{"compound": "monoclinic carborundum", "space_group": "Cm", "system": "at 3 GPa", "experiment": "SiC (3-layer polytype, F-43m) at ambient pressure: highest zone-centre phonon 795 cm⁻¹ (Raman)", "method": "GFN1-xTB (tight binding)", "remark": "without LO-TO splitting", "top zone-centre optical mode [cm^-1]": 1028}
{"compound": "hexagonal SnAgBa", "space_group": "P-6m2", "method": "hybrid DFT (HSE06)", "DOS within ~0.2 eV of EF [states/eV per atom]": 0.445, "mean Fermi velocity ⟨vF⟩ [10⁵ m/s]": 5.540}
{"compound": "ZrTaHf2", "space_group": "Fm-3m", "method": "DFT (LDA)", "DOS within ~0.2 eV of EF [states/eV per atom]": 1.713, "mean Fermi velocity ⟨vF⟩ [10⁵ m/s]": 3.974}
{"compound": "monoclinic Mg3ZnSeTe2S", "space_group": "Pm", "method": "hybrid DFT (HSE06)", "computed Eg [eV]": 2.4}
{"compound": "cubic magnesium telluride", "space_group": "F-43m", "experiment": "MgTe (P63mc): volume 32.42 Å³/atom (diffraction)", "method": "DFT (LDA)", "cell volume per atom [Å^3/atom]": 33}
{"compound": "monoclinic CdCu2SiTeS3", "space_group": "Cm", "method": "DFT-PBEsol", "remark": "doubtful", "static dielectric constant ε0": 12}
{"compound": "RhAlCu6", "space_group": "P4/mmm", "method": "DFT (LDA)", "remark": "doubtful", "DOS within ~0.2 eV of EF [states/eV per atom]": 0.277}
{"compound": "Y2CuIn", "space_group": "Fm-3m", "method": "PET-OMat-S (machine-learned potential)", "formation energy per atom [eV per atom]": -0.3}
{"compound": "tetragonal AgLaOSe", "space_group": "P4/nmm", "method": "hybrid DFT (HSE06)", "computed minimum direct energy gap [eV]": 2.190}
{"compound": "orthorhombic Ag5Pd", "space_group": "Cmmm", "method": "PET-MAD-S 1.6 (machine-learned potential)", "lowest zone-centre optic mode frequency (negative when imaginary) [cm^-1]": 94.65}
{"compound": "Ca2AgAl7", "space_group": "P-4m2", "method": "DFT-PBEsol", "lowest zone-centre optic mode frequency (negative when imaginary) [cm^-1]": 70.20, "300 K lattice-scattering resistivity in the basal plane [μΩ-cm]": 10.34, "ρph(300 K) along c [μΩ-cm]": 87.31, "e-ph coupling constant": 0.206, "electron mean free path (EMFP) at 300 K [nm]": 16.27}
{"compound": "MgCdSe2", "space_group": "P-4m2", "system": "-0.75% biaxial strain in the (100) plane", "method": "DFT (LDA)", "cell volume per atom [Å^3/atom]": 26}